Computed values

* MgHfCu4 [F-43m], Pd_{Cu}, 1 in 16: LDA density of states within about 0.4 eV of the Fermi energy 0.474 states/eV per atom
* Ir4Ni(10-11) surface [R-3m], 9.3 Å film: r²SCAN+rVV10 surface energy σ 3.4 J m⁻²
* Sc5GaN6 [C2/m]: MACE-MPA-0 (machine-learned potential) G_Hill 133.8 GPa, E_Hill 327.4 GPa, Poisson's ratio ν_H in the Hill approximation 0.224, longitudinal acoustic velocity (polycrystalline average) 8.953 km s⁻¹, polycrystalline transverse sound velocity 5.341 km s⁻¹, elastic Debye temperature θ_D 787.4 K
* La4Pd3PtP2As2O4 [Fmm2]: r2SCAN ΔE_f -2.1 eV atom⁻¹
* Ti2VMoC4 [R3m], Hf_{Ti} (site 1 of 2), 1 in 8: r²SCAN+SOC (remark: doubtful: the cells may differ in a second way, such as a distortion that only some of them made, so their differences needn't come from the stated change) density of states within about 0.4 eV of the Fermi energy 0.345 states/eV per atom
* Pd2AuIn [P4/mmm], Ni substituting for Au, 1 in 8: HSE06 density of states within about 0.4 eV of the Fermi energy 0.208 states/eV per atom
* VMo8 [I4/mmm], Va_{Mo}[0] (next to 6 Mo and 2 V), 27-atom cell: r²SCAN+SOC density of states within about 0.4 eV of the Fermi energy 0.700 states/eV per atom
* Ba2ZrRuO6 [I4/mmm], F substituting for O, 1 in 18: LDA density of states within about 0.4 eV of the Fermi energy 0.358 states/eV per atom, spin polarisation of the electronic states near the Fermi level -44.99 %, total spin moment m_s of the cell 4.941 Bohr magnetons, maximum atom-resolved spin moment 1.199 Bohr magnetons
* ScHfSb [P4/nmm], Ar_{i}[0], 24-atom cell, from the pure elements: r2SCAN E_form 5.4 eV
* Sb2SSeTe, v_{Se}[0] in a sheet, 20-atom cell: HSEsol electron affinity (EA) 4.3 eV
* BaOsF6(11-20) surface [R-3m], 7.5 Å film: r2SCAN magnetic moment per atom 0.2 μB/atom
* Pb2Cd2S3Te [P1]: r2SCAN lattice constant a 4.111 Å, b 7.109 Å, length of lattice vector c 7.432 Å
* HfAlC2 [P4/mmm], Zn_{Al}, 1 in 8: SCAN+rVV10 (remark: doubtful: it includes the strain energy of another functional's geometry) substitutional energy 2.2 eV
* Au12CuIn3 [P4/mmm], In_{Au}[0] (site 1 of 5), 32-atom cell, from the pure elements: PBEsol (remark: doubtful) E_form -0.3 eV
* ZrIBr2 [Cmcm], S substituting for Br, 1 in 16: r²SCAN+D3(BJ) substitutional energy -0.2 eV
* NiAu2Sb6 [P-31m], v_{Au}[0], 27-atom cell, from the pure elements: PET-OMat-S (machine-learned potential) E_form 0.8 eV
* CdInAsS(11-20) surface [R3m], 12.7 Å film: r2SCAN electron affinity (EA) 4.2 eV
* Ca2CdAs2 [Cmc21]: r2SCAN calculated maximum bandgap in the neighbourhood of the Fermi energy 1.354 eV, calculated HOMO-LUMO gap 1.354 eV; vs experiment: band gap = 1.0 eV (UV/vis absorption)
* Ca4Bi2Sb [I-42d], neutral Sb-on-Bi antisite, 28-atom cell, from the pure elements: PET-MAD-S 1.6 (machine-learned potential) E_form -0.3 eV
* PbZnTe2 [P3m1]: rVV10 G_Hill 10.21 GPa, E_Hill 26.92 GPa, elastic tensor component C11 53.96 GPa, elastic tensor component C12 22.92 GPa, elastic tensor component C13 13.40 GPa, elastic tensor component C33 28.92 GPa
* Pd5BiAs [P4/mmm], Bi_{As}[0], 28-atom cell: r²SCAN+SOC density of states within about 0.4 eV of the Fermi energy 0.500 states/eV per atom
* BaFeRhAs2(100) surface [I-4m2], 7.9 Å film: SevenNet-0 (machine-learned potential) surface energy σ 0.8 J m⁻²
* Hf2TaSe3Te3 [P1]: rev-vdW-DF2 density of states within about 0.4 eV of the Fermi energy 0.391 states/eV per atom
* CaCu3Si3GeO12 [R-3]: PBEsol mean atomic volume 9 Å^3/atom